Simulation summary

Compound; Symmetry; experiment; Theory; Result
B20-type MnGe; -; band gap 0 eV (a metal, no gap); rev-vdW-DF2; theoretical band-gap energy 0.00 eV
trigonal ScAl3O6; P-3m1; -; r²SCAN+rVV10; conduction-band effective mass 1.93 m0